| Compound | Symmetry | Functional | Lattice parameter a [Å] | Unit-cell edge length c [Å] | experimental value |
|---|---|---|---|---|---|
| ThSi2-type BaGe₂ | I4₁/amd, No. 141 | r2SCAN | 4.796 | 14.716 | a = 4.769, c = 14.737 Å |